First-principles data

compound  space group  case  theory  result  experiment
Ga2GeSiO7  #8  lattice parameters set to In2GeSiO7 values  PBEsol0  computed minimum direct band gap 3.749 eV  -
In3ScO6  R3  +3% shear strain between [1-100] and [11-20]  DFT (PBEsol)  computed minimum direct band gap 2.042 eV  -
PtNi3  #47  -  DFT (PBE)  average volume per atom 12.2 A^3/atom  -
phoenicochroite (CrPb2O5)  -  +1.6% axial strain in the [100] direction  DFT (PBEsol)  average volume per atom 16.1 A^3/atom  unstrained CrPb2O5 (C2/m): volume 16.03 Å³/atom (diffraction)